Simulation summary

1. Nb2ZnAl3 (R-3m, no. 166): HSE06 bulk modulus 153 GPa
2. ordered Ga0.875Al0.125S (P3m1, no. 156): HSE06+D3(BJ) volume 21 Å³/atom
3. As2S2Se (R-3m, no. 166): HSE06+D3 mean electron effective mass 0.19 m_e
4. CrPd2O6 (C2/m, no. 12), ferromagnetic (010) planes stacked antiferromagnetically: rev-vdW-DF2 volume 11 Å³/atom
5. ordered Al0.5Ga0.5N (P3m1, no. 156): PBEsol bulk modulus 196 GPa
6. C6H10N4O (P-1, no. 2): r2SCAN+D3(BJ) volume 10 Å³/atom; vs experiment: volume 10.34 Å³/atom (123 K, diffraction)
7. Ti3V2N4 (C2/m, no. 12), pressurized to 4 GPa: r2SCAN+rVV10 density of states within about 0.2 eV of the Fermi level 0.266 states/eV per atom
8. SrCaSn2O6 (Pmn21, no. 31): SevenNet-0 (machine-learned potential) bulk modulus 144 GPa
9. CaAg2GeS3Se (P21), on the lattice of SrAg2GeS3Se: HSE06 calculated band gap 1.5 eV
10. Na2BeGeSb2 (P3m1, no. 156): PBEsol elastic Debye temperature 233.0 K
11. MgRuIn (Amm2, no. 38): PBEsol (remark: without LO-TO splitting) highest zone-center phonon frequency 332 cm-1
12. Lu2CuO4 (I4/mmm, no. 139): PBEsol formation energy -2.7 eV/atom